DFT results

CdF6In2Mn (#225) by OFR2 (remark: not the ground state; doubtful) -> hole mass (harmonic mean over directions) 1.889 m_e
In3Al2P3As2 (Imm2), -1% biaxial strain in the (001) plane by PET-MAD-S 1.6 (machine-learned potential) -> energy relative to the unstrained cell 1.480 meV/atom, mean in-plane stress, positive in tension -0.976 GPa
NZr3 (#167) by DFT-PBEsol -> density of states within about 0.2 eV of the Fermi level 0.815 states/eV per atom, shear modulus (Hill average) 69.22 GPa, Young's modulus (Hill average) 178.6 GPa, elastic constant C11 231.8 GPa, elastic constant C12 95.97 GPa, elastic constant C13 96.82 GPa
Mn3Nb2Ta (#123) by DFT-r2SCAN -> formation energy -0.04 eV per atom
LuScInF7 (Amm2) by DFT-r2SCAN (remark: without LO-TO splitting) -> highest zone-center phonon 531 cm⁻¹
ordered W0.25Mo0.75Ru (#187) by MACE-MPA-0 (machine-learned potential) -> formation energy 0.08 eV per atom
CoLaY (#71) by optB88-vdW -> density of states within about 0.2 eV of the Fermi level 0.943 states/eV per atom
Li3PSe3Te (#8) by DFT (LDA) -> formation energy -0.67 eV per atom
CaFH3K2 (#71) by DFT (LDA) -> hole mass (harmonic mean over directions) 1.339 m_e
SrMnCoP2 (I-4m2) by DFT-PBEsol -> volume 16.0 Å³ per atom
HfSiTi (#129), uniaxial strain ε = +0.8% along [110] by DFT (LDA) -> volume 16.4 Å³ per atom
ordered TiSi0.5Sn0.5 (#119) by PET-OMat-S (machine-learned potential) -> bulk modulus 118 GPa
AgAuSn2 (#123) by SCAN+rVV10 (remark: doubtful) -> mean Fermi velocity 8.703 10⁵ m/s
AsPd2SbSr2 (#12) by AM05 (remark: doubtful) -> density of states within about 0.4 eV of the Fermi level 0.636 states/eV per atom
Rb2H2Se (C2/c) by SevenNet-l3i5+D3(BJ) (machine-learned potential) -> volume 25.2 Å³ per atom
titanium monophosphide (#225) by DFT-HSE06 (remark: without LO-TO splitting) -> highest zone-center phonon 357 cm⁻¹
IrRuCuAl (F-43m) by DFT-r2SCAN -> electron-phonon coupling constant λ 0.459, electrons' mean free path at 300 K 3.723 nm
B6InTi2 (#166) by DFT-r2SCAN (remark: without LO-TO splitting) -> highest zone-center phonon 889 cm⁻¹
A15 molybdenum by DFT-PBEsol -> volume 15.6 Å³ per atom; vs measured: Mo (Im-3m): volume = 15.59 Å³/atom (diffraction)
chalcopyrite zinc germanium nitride, ε_biax = -0.5% in the (001) plane by PBEsol on HSE06 bands + SOC -> electron mobility at 300 K (mean over directions) 1141 cm²/(V s), electron mobility at 300 K (in the strained plane, on average) 1104 cm²/(V s), electron mobility at 300 K (normal to the strained plane) 1215 cm²/(V s), hole mobility at 300 K (mean over directions) 86.70 cm²/(V s), hole mobility at 300 K (in the strained plane, on average) 74.59 cm²/(V s), hole mobility at 300 K (normal to the strained plane) 110.9 cm²/(V s); vs measured: ZnGeN2 (alloy, P63mc): electron mobility = 17 cm²/(V s) (film, 295 K, Hall mobility, Hall effect)
silicon carbide (#65), +6.75% shear deformation between [010] and [100] by rev-vdW-DF2 -> energy relative to the unstrained cell 2.632 meV/atom, shear stress 0.911 GPa
N4WZr3 (#25) by PET-OMat-S (machine-learned potential) (remark: without LO-TO splitting) -> highest zone-center phonon 626 cm⁻¹
MgPb2Br5Cl (Cm) by DFT-r2SCAN -> volume 31.5 Å³ per atom
Al5CuY3 (#189) by rSCAN -> density of states within about 0.2 eV of the Fermi level 0.391 states/eV per atom